[DFT-LDA] PbSiGe2 (space group #156), -1.5% biaxial strain in the (0001) plane: DOS at EF = 0.243 states/eV per atom
[GGA-PBE] MgNiTe2 (space group #115): DOS at EF = 0.756 states/eV per atom, average Fermi velocity = 4.062 10⁵ m/s
[optB88-vdW] Ta2S3Se (space group P3m1): DOS at EF = 0.883 states/eV per atom
[r²SCAN] VW (space group #65), -1% biaxial strain in the (001) plane: DOS at EF = 0.890 states/eV per atom, average Fermi velocity = 5.092 10⁵ m/s
[PBE+U] Pb2BiVO6 (space group #123) (remark: not the ground state): DOS at EF = 0.052 states/eV per atom, spin polarisation near the Fermi level = 4.72 %, largest on-site spin moment = 1.017 μ_B
[GGA-PBEsol] zinc-blende Sn0.5Ge0.5: DOS at EF = 0.040 states/eV per atom
[rSCAN] TiNbO4 (space group I-4m2), at 7.5 GPa: DOS at EF = 0.651 states/eV per atom
[GGA-PBE] Pb2BiPO6 (space group P4/mmm): DOS at EF = 0.149 states/eV per atom
[r²SCAN] AlW3 (space group #225): DOS at EF = 0.797 states/eV per atom, average Fermi velocity = 4.616 10⁵ m/s
[GGA-PBE] PtRu2GaAl2 (space group Cmmm), at 10 GPa: DOS at EF = 0.210 states/eV per atom
[optB86b-vdW] 1T-NbTe2 (space group #164): DOS at EF = 0.654 states/eV per atom, average Fermi velocity = 4.680 10⁵ m/s
[GGA-PBEsol] Cu3CoNi2P3 (space group #38): DOS at EF = 0.526 states/eV per atom
[PW91] LaBiFe2O6 (space group #146): DOS at EF = 0.497 states/eV per atom, spin polarisation near the Fermi level = -100 %, largest on-site spin moment = 3.484 μ_B
[GGA-PBE] Pd5Co3Ni2 (space group #65): DOS at EF = 1.402 states/eV per atom, spin polarisation near the Fermi level = -79.06 %, largest on-site spin moment = 2.006 μ_B
[GGA-PBE] PbGe (space group #216), at 4 GPa: DOS at EF = 0.120 states/eV per atom
[AM05] CoNi3Ge4 (space group #146): DOS at EF = 0.588 states/eV per atom
[DFT-LDA] RuNiAl2 (space group #123), +2.4% uniaxial strain along [001]: DOS at EF = 0.344 states/eV per atom, average Fermi velocity = 5.477 10⁵ m/s, E_strain = 5.723 meV per atom, applied uniaxial stress (σ > 0 for tension) = 6.003 GPa
[TPSS] NiZnIn2 (space group P-3m1): DOS at EF = 0.501 states/eV per atom
[GGA-PBEsol] W2AlN (space group #194): DOS at EF = 0.486 states/eV per atom
[GGA-PBEsol] Ba2HgFeS4 (space group #123), +1% biaxial strain in the (110) plane: DOS at EF = 0.318 states/eV per atom, spin polarisation near the Fermi level = -76.70 %, largest on-site spin moment = 2.738 μ_B, E_strain = 1.225 meV per atom, average in-plane stress (tensile positive) = 0.718 GPa
[r²SCAN+rVV10+SOC] ZrC (space group P63/mmc): DOS at EF = 0.150 states/eV per atom
[r²SCAN] CsCu4Se3 (space group #123), on the lattice of CsAu4Se3: DOS at EF = 0.466 states/eV per atom
[r²SCAN] Ag5As (space group #155): DOS at EF = 0.204 states/eV per atom
[GGA-PBE] L11 CoPt (space group R-3m), at 12 GPa: DOS at EF = 0.973 states/eV per atom, average Fermi velocity = 4.380 10⁵ m/s, spin polarisation near the Fermi level = -61.73 %, largest on-site spin moment = 1.859 μ_B; vs expt.: CoPt (CuAuI type, P4/mmm) at ambient pressure: ordered moment = 1.6 μB (for Co, atomically ordered)
[LDA+SOC] TiV (space group #65): DOS at EF = 2.179 states/eV per atom, average Fermi velocity = 2.869 10⁵ m/s
[LDA (VWN)] delta-TaN: DOS at EF = 0.369 states/eV per atom, average Fermi velocity = 10.29 10⁵ m/s
[DFT-LDA] NiBN2 (space group #187): DOS at EF = 0.372 states/eV per atom
[r²SCAN] SrFeO2 (space group P4/mmm): DOS at EF = 0.968 states/eV per atom, average Fermi velocity = 1.427 10⁵ m/s, spin polarisation near the Fermi level = -99.70 %, largest on-site spin moment = 3.587 μ_B; vs expt.: ordered moment = 3.6 μB (for Fe, 10 K, neutron powder diffraction)
[GGA-PBEsol] CoP6Te2 (space group #189) (remark: doubtful): DOS at EF = 0.597 states/eV per atom
[GGA-PBEsol] Cs2HgInF6 (space group Fm-3m), at 3 GPa: DOS at EF = 0.224 states/eV per atom
[vdW-DF-cx] Ru3Rh2Al5 (space group #123), +2% biaxial strain in the (100) plane, other dimensions held (remark: doubtful: the k-mesh, or the interpolation on it, may be too coarse): DOS at EF = 0.583 states/eV per atom
[GFN1-xTB (tight binding)] ordered Zr0.5Ti0.5Se2, freestanding sheet: DOS at EF = 0.426 states/eV per atom